Mg2SnTiO6 in P4mm by GGA-PBE → ρ 3.776 g/cm^3, average nearest-neighbor distance 1.934 angstrom, lattice parameter a 5.298 angstrom, c-axis length 4.875 angstrom, average distance from the Mg site to its 12 nearest neighbors 2.733 angstrom
ZnGeN2 in P3m1, No. 156 by GGA-PBE → ρ 5.750 g/cm^3, average nearest-neighbor distance 1.894 angstrom, lattice parameter a 3.214 angstrom, c-axis length 5.358 angstrom
CuVTeSe in Pmm2, No. 25 by GGA-PBEsol → ρ 5.655 g/cm^3, average nearest-neighbor distance 2.429 angstrom, lattice parameter a 4.066 angstrom, cell length b 4.145 angstrom, c-axis length 5.593 angstrom, average distance from the Te site to its 4 nearest neighbors 2.587 angstrom
B1 HfC, -3% isotropic strain within the (110) plane by GGA-PBE → ρ 13.10 g/cm^3, average nearest-neighbor distance 2.259 angstrom, shortest center-to-vertex distance in the Hf coordination polyhedron 2.259 angstrom, maximum first-shell bond length around hafnium 2.313 angstrom, relative change in the (110) interplanar spacing 1.617 %; vs experiment: unstrained HfC (cubic, Fm-3m): density 12.3 g/cm³ (293 K)
barium niobium lead oxide Ba2NbPbO6 in P4/mmm, No. 123 by GGA-PBEsol → ρ 7.351 g/cm^3, average nearest-neighbor distance 2.225 angstrom, lattice parameter a 4.211 angstrom, c-axis length 8.545 angstrom, average distance from the Nb site to its 6 nearest neighbors 2.043 angstrom
scandium tantalum oxide Sc3TaO7 in Cmmm, No. 65 by GGA-PBE → ρ 5.354 g/cm^3, average nearest-neighbor distance 2.036 angstrom, lattice parameter a 7.008 angstrom, cell length b 10.12 angstrom, c-axis length 3.742 angstrom, avg. 1NN shell distance (Sc site) 2.263 angstrom
barium mercury lead selenide BaHgPbSe3 in P-6, No. 174, at 4 GPa by GGA-PBE → ρ 7.080 g/cm^3, average nearest-neighbor distance 2.876 angstrom, shortest center-to-vertex distance in the Se coordination polyhedron 2.801 angstrom, maximum first-shell bond length around selenium 2.801 angstrom, volumetric strain -28.16 %
HAsO3 in R-3, No. 148 by PBE+D3(BJ) → ρ 4.532 g/cm^3, average nearest-neighbor distance 1.612 angstrom, lattice parameter a 4.643 angstrom, c-axis length 14.59 angstrom, avg. 1NN shell distance (O site) 1.549 angstrom
zirconium niobium germanide ZrNbGe4 in F222, No. 22 by r²SCAN → ρ 7.681 g/cm^3, average nearest-neighbor distance 2.679 angstrom, lattice parameter a 5.153 angstrom, cell length b 8.854 angstrom, c-axis length 8.996 angstrom, average distance from the Zr site to its 10 nearest neighbors 2.863 angstrom
CoAgCu2 intermetallic in R3m, No. 160 by GGA-PBEsol → ρ 9.679 g/cm^3, average nearest-neighbor distance 2.525 angstrom, lattice parameter a 2.619 angstrom, c-axis length 25.47 angstrom, average distance from the Co site to its 12 nearest neighbors 2.610 angstrom
Ta2Rh intermetallic in I4/mcm, No. 140 by r²SCAN → ρ 15.11 g/cm^3, average nearest-neighbor distance 2.663 angstrom, lattice parameter a 6.283 angstrom, c-axis length 5.176 angstrom, average distance from the Ta site to its 15 nearest neighbors 3.077 angstrom
Pd8SiGe3 in P-6m2, No. 187 by GGA-PBE → ρ 10.02 g/cm^3, average nearest-neighbor distance 2.576 angstrom, lattice parameter a 4.279 angstrom, c-axis length 11.47 angstrom, avg. 1NN shell distance (Pd site) 2.815 angstrom
yttrium niobium oxide YNbO4 in Cmmm, No. 65 by GGA-PBEsol → ρ 5.203 g/cm^3, average nearest-neighbor distance 2.017 angstrom, lattice parameter a 6.889 angstrom, cell length b 7.087 angstrom, c-axis length 3.214 angstrom, average distance from the Y site to its 6 nearest neighbors 2.229 angstrom; vs experiment: YNbO4 (β-fergusonite, C2/c): density 5.57 g/cm³ (calculated from cell)
NbMnCoAl in F-43m, -1.5% biaxial strain in the (001) plane by GGA-PBEsol → ρ 7.745 g/cm^3, average nearest-neighbor distance 2.535 angstrom, shortest center-to-vertex distance in the Co coordination polyhedron 2.535 angstrom, maximum first-shell bond length around cobalt 2.535 angstrom, relative change in the (001) interplanar spacing 1.217 %
InGaPAs in Cm, No. 8 by GGA-PBEsol → ρ 5.036 g/cm^3, average nearest-neighbor distance 2.432 angstrom, lattice parameter a 13.51 angstrom, cell length b 4.072 angstrom, c-axis length 11.56 angstrom, angle between the a and c axes of the conventional cell 115.4 deg
CsCl-type PdMg by GGA-PBE → ρ 6.723 g/cm^3, average nearest-neighbor distance 2.758 angstrom, lattice parameter a 3.184 angstrom, average distance from the Mg site to its 8 nearest neighbors 2.758 angstrom; vs experiment: a = 3.16 Å (diffraction)
vanadium cobalt silicide VCoSi in F-43m, No. 216, +1% isotropic strain within the (001) plane by r²SCAN → ρ 5.808 g/cm^3, average nearest-neighbor distance 2.340 angstrom, shortest center-to-vertex distance in the Si coordination polyhedron 2.340 angstrom, maximum first-shell bond length around silicon 2.340 angstrom, relative change in the (001) interplanar spacing -0.734 %
GaAlNSb in Pmm2, No. 25 by GGA-PBE → ρ 5.085 g/cm^3, average nearest-neighbor distance 2.158 angstrom, lattice parameter a 3.259 angstrom, cell length b 4.049 angstrom, c-axis length 5.753 angstrom, average distance from the N site to its 4 nearest neighbors 2.026 angstrom
B2 NiAl in Pm-3m, +2.4% uniaxial strain along [001] by GGA-PBEsol → ρ 6.032 g/cm^3, average nearest-neighbor distance 2.484 angstrom, shortest center-to-vertex distance in the Al coordination polyhedron 2.484 angstrom, maximum first-shell bond length around aluminum 2.484 angstrom, avg. transverse strain εT -0.871 %; vs experiment: unstrained NiAl (Pm-3m): density 5.86 g/cm³
iron aluminum germanide Fe3AlGe in Pm-3m, No. 221 by GGA-PBEsol → ρ 5.693 g/cm^3, average nearest-neighbor distance 2.313 angstrom, lattice parameter a 4.271 angstrom, average distance from the Ge site to its 6 nearest neighbors 2.136 angstrom
rock salt ScAs in Fm-3m, No. 225 by GGA-PBEsol → ρ 5.009 g/cm^3, average nearest-neighbor distance 2.709 angstrom, lattice parameter a 5.417 angstrom, average distance from the As site to its 6 nearest neighbors 2.709 angstrom; vs experiment: a = 5.487 Å (NaCl type)
hafnium zirconium carbide Hf2ZrC3 in I4/mmm, No. 139 by GGA-PBE → ρ 10.54 g/cm^3, average nearest-neighbor distance 2.321 angstrom, lattice parameter a 3.301 angstrom, c-axis length 14.01 angstrom, average distance from the Zr site to its 6 nearest neighbors 2.339 angstrom
WMoN2 in P3m1 by GGA-PBE → ρ 10.76 g/cm^3, average nearest-neighbor distance 1.993 angstrom, lattice parameter a 2.946 angstrom, c-axis length 6.323 angstrom, average distance from the W site to its 4 nearest neighbors 2.055 angstrom
lead sulfide PbS2 in P4_2/nmc, No. 137 by PBE+D3(BJ) → ρ 5.825 g/cm^3, average nearest-neighbor distance 2.558 angstrom, lattice parameter a 4.081 angstrom, average distance from the Pb site to its 4 nearest neighbors 2.558 angstrom
molybdenum rhenium selenide MoReSe4 in P-6m2, No. 187 by rVV10 → ρ 7.712 g/cm^3, average nearest-neighbor distance 2.570 angstrom, lattice parameter a 3.392 angstrom, c-axis length 12.92 angstrom, average distance from the Se site to its 3 nearest neighbors 2.570 angstrom
lead tantalum oxide PbTaO3 in Pm-3m, No. 221 by GGA-PBEsol → ρ 10.97 g/cm^3, average nearest-neighbor distance 2.188 angstrom, lattice parameter a 4.042 angstrom, average distance from the Pb site to its 12 nearest neighbors 2.858 angstrom
cesium rubidium magnesium bromide CsRbMg2Br6 in P-6m2, No. 187 by GGA-PBE → ρ 3.626 g/cm^3, average nearest-neighbor distance 2.927 angstrom, lattice parameter a 7.735 angstrom, c-axis length 6.597 angstrom, average distance from the Br site to its 2 nearest neighbors 2.692 angstrom
magnesium zinc oxide MgZn2O3 in P3m1, No. 156 by r²SCAN → ρ 4.745 g/cm^3, average nearest-neighbor distance 1.969 angstrom, lattice parameter a 3.228 angstrom, c-axis length 7.876 angstrom, average distance from the Mg site to its 4 nearest neighbors 1.964 angstrom
Sb3TeSe2 in P-3m1 by PBE+D3(BJ) → ρ 6.415 g/cm^3, average nearest-neighbor distance 2.890 angstrom, lattice parameter a 4.163 angstrom, c-axis length 22.45 angstrom, average distance from the Sb site to its 6 nearest neighbors 3.019 angstrom
RuZrN2 in P-6m2 by GGA-PBEsol → ρ 8.520 g/cm^3, average nearest-neighbor distance 2.197 angstrom, lattice parameter a 3.104 angstrom, c-axis length 5.145 angstrom, average distance from the Ru site to its 6 nearest neighbors 2.188 angstrom
Ga2NP in P-6m2, No. 187 by rev-vdW-DF2 → ρ 3.777 g/cm^3, average nearest-neighbor distance 2.095 angstrom, lattice parameter a 3.629 angstrom, c-axis length 7.109 angstrom, average distance from the Ga site to its 3 nearest neighbors 2.095 angstrom
Al2NP in P-4m2 by GGA-PBEsol → ρ 2.783 g/cm^3, average nearest-neighbor distance 2.058 angstrom, lattice parameter a 3.476 angstrom, c-axis length 4.885 angstrom, average distance from the Al site to its 4 nearest neighbors 2.136 angstrom